First-principles data

compound, symmetry, system, theory, remark, result, measured
S₄SiSn₂, P2₁/c, -, PBE0@PBE, -, calculated largest gap near EF 3.190 eV; calculated E_LUMO − E_HOMO 3.190 eV, band gap = 2.0 eV (monoclinic)
CNZr₃, R3c, "O_{C} center, 1 in every 6 substituted", SevenNet-l3i5 (machine-learned potential), -, substitution energy -3.08 eV, -
Si₄TaTi₃, Pmmm, "Oᵢ⁰ center, 32-atom cell, chemical potentials of the pure elements", MACE-MPA-0 (machine-learned potential), -, E_f -0.99 eV, -
ordered Hf₀.₅Zr₀.₅O₂, P2₁/m, "(010) surface, 7.1 Å thin film", PBE, -, electron affinity (EA) 2.20 eV, -
Li4SSe, R-3m, "(11-20) surface, 8.3 Å film", HSE06, -, IP 5.92 eV, -
Mo₂Nb, Fmmm, "(100) surface, 7.9 Å thin film", LDA, -, DOS near EF (about ±0.2 eV) 1.041 states/eV per atom, -
Ga4GeS8, C2/m, -, r2SCAN, doubtful: it includes the strain energy of another functional's geometry, formation energy from the elements -0.58 eV atom⁻¹, -
AlBNP, P3m1, "(112̄0) surface, 9.5 Å thin film", PBEsol, -, electron affinity (EA) 3.50 eV, -
zinc-blende Sn₀.₅Ge₀.₅, -, "B_{Sn} center, 1 in every 16 substituted", PBEsol, -, lattice constant a 6.015 Å; average distance from the impurity site to the 4 nearest atoms 2.148 Å; relative change in volume per atom -4.574 %, -
CdO₈W₂Zn, P2, "N_{O} center (site 2 of 4), 12.5% N-doped", HSE06@PBE, -, calculated E_LUMO − E_HOMO 2.226 eV; M_tot per cell 1 μ_B; maximum spin magnetic moment on a single atom 0.270 μ_B, -
AuP₂Tl, R3m, "(112̄0) surface, 4.0 Å thin film", PBEsol, -, avg. NN distance rNN 2.364 Å; slab thickness between the outermost nuclei 3.059 Å; shortest interatomic distance 2.290 Å, -
GeMoSi, C2/m, -, PBEsol, -, Debye temperature (elastic) 629.1 K, -
BiIr₂NbS₈, -, "V_{S}⁰ center (site 5 of 8) in a sheet, supercell of 36 atoms", PBE, doubtful, IP 5.76 eV, -
TiSnSe4, P2/m, -, optB88-vdW, -, formation energy from the elements -0.69 eV atom⁻¹, -
HfN₃TiZr, P3m1, -, r2SCAN, -, DOS near EF (about ±0.4 eV) 0.342 states/eV per atom, -
r-BN, R3m, "sheet, 1 layer", MS2, -, electron affinity (EA) 0.98 eV, "BN (cubic, F-43m): electron affinity = -0.3 eV"
caesium chloride, -, "(110) slab, thickness ~8 Å, Ag replacing the outermost Cs atoms", r2SCAN, -, IP 7.20 eV, -
2H-Si₀.₅Ge₀.₅, -, "(112̄0) surface, H-terminated 9.8 Å slab", r2SCAN, -, nucleus-to-nucleus film thickness excluding hydrogen atoms 7.754 Å; shortest distance between non-H atoms 2.382 Å, -
aluminium nitride, -, "S_{N} center, 1 in every 18 substituted", LDA, -, lattice constant a 3.125 Å; lattice parameter c 5.051 Å; average distance from the impurity site to the 4 nearest atoms 2.244 Å; relative change in volume per atom 3.961 %, -
Br₄CoNi, P2/m, "2D slab, 2-layer stack", RPBE, -, IP 5.77 eV, -
CaMg2, P63/mmc, -, PBE, doubtful: it includes the strain energy of another functional's geometry, formation energy from the elements -0.13 eV atom⁻¹, "formation enthalpy = -40.2 kJ/mol (Laves phase, 298 K, Sn solution calorimetry)"
VTaAs2Br2, -, sheet, HSE06, -, maximum spin magnetic moment on a single atom 1.687 μ_B, -
WGeSi, I4mm, "(110) surface, 4.6 Å film", PBE, doubtful, DOS near EF (about ±0.2 eV) 0.880 states/eV per atom, -
α-tungstia, P4/ncc, "(100) surface, 5.2 Å thin film", vdW-DF-cx, doubtful: it includes the strain energy of another functional's geometry, surface formation energy 1.04 J m-2, -
AlAs₃Ga₂, Imm2, "(010) surface, 12.2 Å thin film", PBEsol+D3(BJ), doubtful: it includes the strain energy of another functional's geometry, surface formation energy 0.92 J m-2, -
hexagonal GePd₂, -, "(101̄0) surface, 11.6 Å thin film", PBEsol, -, avg. NN distance rNN 2.481 Å; slab thickness between the outermost nuclei 9.870 Å; shortest interatomic distance 2.411 Å, -
In₃N₇Sc₄, C2/m, "V_{In}⁰ center (site 2 of 2), supercell of 42 atoms", PBEsol, "doubtful: the moment doesn't fit the electron count, so bands are partly filled on this k-mesh", M_tot per cell 1.632 μ_B; maximum spin magnetic moment on a single atom 0.198 μ_B, -
Se8Cl, P1, middle pair, PBE, -, calculated largest gap near EF 1.485 eV; calculated E_LUMO − E_HOMO 1.485 eV, -
tin monocarbide, P6₃mc, "B_{C} center (site 2 of 3), 1 in every 24 substituted", revPBE, doubtful: it includes the strain energy of another functional's geometry, substitution energy 0.28 eV, -
ordered Sn₀.₇₅Ge₀.₂₅, P3m1, "(112̄0) surface, H-terminated 6.8 Å slab", PBE, -, IP 4.99 eV, -
Al₂As₃Ga₂P, Pm, "Si_{Ga} center (next to 2 As and 2 P), 1 in every 8 substituted", PBEsol, -, lattice constant a 6.492 Å; b lattice parameter 3.960 Å; lattice parameter c 6.876 Å; average distance from the impurity site to the 4 nearest atoms 2.364 Å; relative change in volume per atom -0.223 %, -
ordered Zr₀.₅Ti₀.₅O₂, P2/c, -, PBEsol, -, calculated Eg^dir 2.849 eV, "Zr0.5Ti0.5O2 (alloy, Pbcn): band gap = 3.65 eV (diffuse reflectance at room temperature)"